Task: estimate the SevenNet-l3i5 (machine-learned potential) result for monoclinic NiRhCu8 (No. 10) (remark: without LO-TO splitting).
Answer: ω_max(Γ) 267 1/cm

Q: What does MACE-MPA-0+D3(BJ) (machine-learned potential) give for trigonal ordered Sn0.75Ge0.25S0.5Se1.5 (No. 156) (ε_biax = -1.6% in the (0001) plane) (remark: without LO-TO splitting)?
A: The ω_max(Γ) is 326 1/cm.

Q: What does DFT (r2SCAN) give for rhombohedral GeSb2Se2Te2 (No. 166) (ε_biax = +1% in the (10-10) plane) (remark: without LO-TO splitting)?
A: The ω_max(Γ) is 175 1/cm.

Task: estimate the hybrid DFT (HSE06) result for CsSnH (Ama2) (+1.5% shear strain between [010] and [100]) (remark: without LO-TO splitting).
Answer: ω_max(Γ) 1570 1/cm

Q: What does PET-MAD-S 1.6 (machine-learned potential) give for monoclinic CsH2N (No. 8) (ε_biax = +2% in the (100) plane) (remark: doubtful: it relaxed to a cell whose proportions differ from the given one's by over 8%; without LO-TO splitting)?
A: The ω_max(Γ) is 3445 1/cm.

Q: What does PET-OMat-S (machine-learned potential) give for CsCl-type CoSi (No. 221) (-0.5% uniaxial strain parallel to [001]) (remark: without LO-TO splitting)?
A: The ω_max(Γ) is 267 1/cm.
Experiment gives unstrained CoSi (P213) a highest zone-centre phonon of 420 cm⁻¹ (single crystal, infrared reflectivity).

Task: estimate the DFT (r2SCAN) result for WRu4Al3 (I4/mmm) (-2.25% uniaxial strain along [100], other dimensions held) (remark: without LO-TO splitting).
Answer: ω_max(Γ) 385 1/cm

Task: estimate the DFT (PBEsol) result for tetragonal Ti3Mo5 (No. 99) (remark: without LO-TO splitting).
Answer: ω_max(Γ) 288 1/cm